Computed values

Calculations on Ge5SiN8 (R-3m, #166) with r²SCAN yield an electron band mass of 0.38 m_0. With PBEsol, we obtain for Zn3HgSn8 (Pm-3m, #221) (remark: doubtful) a DOS within ~0.4 eV of EF of 0.334 states/eV per atom. With PBEsol, we obtain for BaSn2S3 (I4/mmm, #139) a volume of 27 Å³/atom. In experiments on BaSn2S3 (P21/m), the volume is 26.70 Å³/atom (diffraction). Calculations on KCuC2 (P4/mmm, #123) with r²SCAN yield a ρ_calc of 2.362 g/cm³, a mean nearest-neighbor separation of 1.849 angstrom, a cell parameter a of 4.260 angstrom, a c of 4.906 angstrom and a mean bond length between the K site and its 8 nearest neighbours of 3.076 angstrom. With HSE06, we obtain for MnFe5 (F-43m) (at 5 GPa) (remark: doubtful: the run may have ended in a false, metastable or unconverged electronic or spin state) a total magnetic moment per atom of 3.0 μ_B/atom. With r²SCAN, we obtain for ZrNiAgAl (P-6m2, #187) a DOS within ~0.2 eV of EF of 0.518 states/eV per atom. Calculations on ZrPt2Ag (P4/mmm, #123) with PBEsol yield a directionally averaged resistivity–mean free path product of 16.38 10⁻¹⁶ Ω m², a basal-plane ρλ of 13.27 10⁻¹⁶ Ω m², a ρ × λ parallel to the c axis of 30.79 10⁻¹⁶ Ω m² and a Hill-averaged Poisson ratio of 0.348. With LDA, we obtain for BeHg2ZnS4 (P3m1, #156) a calculated energy band gap of 0.1 eV. With vdW-DF-cx, we obtain for LiIn2PS2 (I-4m2) a volume of 24 Å³/atom. Calculations on TaNb3As4O4 (Cm, #8) with PBEsol (remark: without LO-TO splitting) yield a maximum zone-center phonon frequency (no LO-TO splitting) of 777 1/cm. With r²SCAN, we obtain for Rb2TeBr3Cl3 (Cm, #8) an E_form of -1.4 eV/atom. With DD-PBE0+SOC, we obtain for CuAlSe2 (copper aluminum diselenide) (P4_2/m, #84) a calculated energy band gap of 4.0 eV. Experimentally, CuAlSe2 (I-42d) has a band gap of 2.6 eV.